DFT results

We ran HSE06 hybrid DFT on SrMg4 (Fmmm) and found that its average volume per atom is 30.1 Å^3/atom. Experimentally, SrMg4 (P63/mmc) has a volume of 30.15 Å³/atom (diffraction).

When Li2PbGeSe4 (I-42m) is calculated with rev-vdW-DF2, the average volume per atom is 24.7 Å^3/atom.

We ran DFT (PBEsol) on Ti6C3N2 (C2/m) and found that its average volume per atom is 10.5 Å^3/atom.

We ran r2SCAN meta-GGA on CaSb2TiO6 (R3) and found that its average volume per atom is 15.2 Å^3/atom.

We ran DFT-LDA on V2WMo (Fm-3m) and found that its average volume per atom is 13.7 Å^3/atom.

We ran MS-B86bl on CaHfN2 (I-42d) and found that its average volume per atom is 16.7 Å^3/atom.

When Cd4SiGeO8 (F-43m) is calculated with DFT (PBEsol), the average volume per atom is 12.1 Å^3/atom.

We ran rMS-RPBEl on CsTlTaSI5 (Imm2) (remark: doubtful: it relaxed to a cell whose proportions differ from the given one's by over 8%) and found that its average volume per atom is 54.3 Å^3/atom.

When NaLiBe2As2 (P-3m1) is calculated with AM05, the average volume per atom is 16.8 Å^3/atom.

We ran HSE06 hybrid DFT on HfAuZn2 (F-43m) and found that its average volume per atom is 16.9 Å^3/atom.

When LuScZnIn (I4/mmm) (+1.5% biaxial strain in the (110) plane) is calculated with PET-MAD-S 1.6 (machine-learned potential), the average volume per atom is 21.9 Å^3/atom.

We ran rVV10 on zinc dibromide (P-3m1) and found that its average volume per atom is 25.7 Å^3/atom. Experiment gives ZnBr2 (I41/acd) a volume of 29.42 Å³/atom (diffraction).

When TiPdAl5 (P4/mmm) is calculated with DFT (PBEsol), the average volume per atom is 16.2 Å^3/atom.

When LiAuH2 (R-3m) (-3% uniaxial strain along [11-20]) is calculated with DFT-LDA, the average volume per atom is 9.6 Å^3/atom.

When CuGePS (R3m) is calculated with DFT (PBEsol), the average volume per atom is 18.4 Å^3/atom.

When GaAlB2P4 (Cm) is calculated with r2SCAN meta-GGA, the average volume per atom is 15.7 Å^3/atom.